Q: What does DFT (LDA) give for Al1 B1 N2 in Pmn2_1?
A: The theoretical E_gap is 4.23 eV.

Task: estimate the DFT-r2SCAN result for Cd1 Se2 Zn1 in P3m1 (3 + 3 superlattice).
Answer: mean κ_lat (T = 300 K) 4.523 W/mK, lattice thermal conductivity κ⊥ (normal to c) at 300 K 5.091 W/mK, c-axis lattice thermal conductivity at 300 K 3.386 W/mK and directionally averaged lattice thermal conductivity at 300 K without isotope scattering 4.639 W/mK

Task: estimate the DFT-r2SCAN result for Ti1 Zn2 Zr1 in P4/mmm (on the lattice of ScZrZn2).
Answer: theoretical E_gap 0.00 eV

Task: estimate the r2SCAN+D4 result for Cd4 Hg2 S3 Se3 in P3m1.
Answer: electron effective mass m* 0.06 m0

Q: What does DFT-PBEsol give for Ba3GeO in Imma?
A: The shear modulus (VRH average) is 18.14 GPa, the VRH Young's modulus is 47.51 GPa, the Poisson's ratio (Hill) is 0.309, the polycrystalline P-wave velocity is 3.428 km/s, the aggregate shear-wave velocity VS is 1.801 km/s and the elastic Debye temperature θD is 193.6 K.

Q: What does OFR2 give for C1 Co1 Mg1 Ni2 in P4/mmm (remark: doubtful: it includes the strain energy of another functional's geometry)?
A: The ΔEf is -0.14 eV per atom.

Q: What does SCAN+rVV10 give for Co4 Sc1 Ti1 in F-43m?
A: The mean density of states in a window of roughly ±0.2 eV centred on EF is 1.030 states/eV per atom.

Q: What does PET-MAD-S 1.6 (machine-learned potential) give for Cs1 Mg2 Rb1 Sb2 in P4mm?
A: The shear modulus (VRH average) is 13.42 GPa, the VRH Young's modulus is 32.93 GPa, the C11 is 47.66 GPa, the C12 is 5.48 GPa, the C13 is 12.20 GPa and the C33 is 28.40 GPa.

Q: What does HSEsol give for rock-salt ScN in Fm-3m?
A: The theoretical lowest direct bandgap is 1.866 eV.
In the lab, it shows a smallest direct gap of 2.1 eV (rock-salt).

Q: What does PET-OMAD-S (machine-learned potential) give for In1 Mg1 Pt1 Rh1 in F-43m?
A: The C11 is 134.4 GPa, the C12 is 152.0 GPa and the C44 is 88.30 GPa.

Q: What does MACE-MPA-0 (machine-learned potential) give for Hf1 Nb3 Zn4 in I4/mmm?
A: The shear modulus (VRH average) is 58.44 GPa, the VRH Young's modulus is 154.4 GPa, the C11 is 221.8 GPa, the C12 is 105.1 GPa, the C13 is 121.6 GPa and the C33 is 166.3 GPa.

Task: estimate the HSE06+D3 result for CH4 in I-43m (at 1 GPa) (remark: doubtful: two programs disagree under rVV10).
Answer: a-axis lattice constant 4.309 Å and volumetric change -14.83 %

Task: estimate the r2SCAN-L result for Al5 Ir1 Ni2 Ru2 in P4mm (+3% uniaxial strain along [100], other dimensions held).
Answer: theoretical E_gap 0.00 eV

Q: What does PET-MAD-S 1.6+D3(BJ) (machine-learned potential) give for Fr1 Li1 S1 in Cmcm?
A: The V/N is 34.9 Å³ per atom.

Task: estimate the DFT-PBEsol result for β-cristobalite SiO2 in I-42d (-0.8% biaxial strain in the (001) plane).
Answer: theoretical lowest direct bandgap 5.867 eV
Experiment gives unstrained SiO2 (P42/mnm) an optical gap of 8.75 eV (single crystal, 290 K, optical absorption threshold).

Task: estimate the TM result for Co3 Ni1 Rh2 in C2/m (+1% uniaxial strain along [001]).
Answer: net spin moment 1.25 μB/atom